Benchmark for KTiO(AsO4) (Pna21)

### Band gap
| source | value | notes |
|---|---|---|
| revPBE+D3 | 3.14 eV | calculated |
| r2SCAN+D3 | 3.61 eV | calculated |
| B3LYP | 5.25 eV | calculated |
| r2SCAN+rVV10 | 3.60 eV | calculated |
| RPBE | 3.18 eV | calculated |
| LDA | 3.24 eV | calculated |
| PBE | 3.20 eV | calculated |
| PBEsol | 3.21 eV | calculated |
| r²SCAN | 3.62 eV | calculated |
| PBE0 | 5.80 eV | calculated |
| r2SCANh | 4.60 eV | calculated |
| HSE06 | 5.03 eV | calculated |
| r2SCAN+D4 | 3.62 eV | calculated |
| revPBE | 3.19 eV | calculated |
| expt. | 3.29 eV | optical gap, along a, polarized transmission |
| expt. | 3.22 eV | optical gap, along b, polarized transmission |
| expt. | 3.15 eV | optical gap, along c, polarized transmission |

### Static dielectric constant
| source | value | notes |
|---|---|---|
| PBE0 | 15.7 | calculated |
| HSE06+D3 | 18.3 | calculated |
| PBEsol | 20.7 | calculated |
| BLYP | 18.6 | calculated |
| HSEsol | 17.1 | calculated |
| B3LYP | 15.3 | calculated |
| HSE06 | 15.9 | calculated |
| r2SCANh | 17 | calculated |
| PBE | 19.2 | calculated |
| revPBE+D3 | 28 | calculated |
| r2SCAN+D4 | 19 | calculated |
| LDA | 20.2 | calculated |
| r²SCAN | 18.4 | calculated |
| r2SCAN0 | 15.8 | calculated |
| expt. | 18 | - |

### Volume
| source | value | notes |
|---|---|---|
| PBE0 | 14.61 Å³/atom | calculated |
| PBE | 15.14 Å³/atom | calculated |
| r²SCAN | 14.58 Å³/atom | calculated |
| r2SCAN+D3 | 14.39 Å³/atom | calculated |
| PBEsol | 14.56 Å³/atom | calculated |
| r2SCAN0 | 14.3 Å³/atom | calculated |
| r2SCANh | 14.46 Å³/atom | calculated |
| HSE06 | 14.62 Å³/atom | calculated |
| B3LYP | 15.02 Å³/atom | calculated |
| r2SCAN+D4 | 14.44 Å³/atom | calculated |
| revPBE | 15.63 Å³/atom | calculated |
| LDA | 14 Å³/atom | calculated |
| BLYP | 15.61 Å³/atom | calculated |
| HSE06+D3 | 14.13 Å³/atom | calculated |
| expt. | 14.57 Å³/atom | diffraction |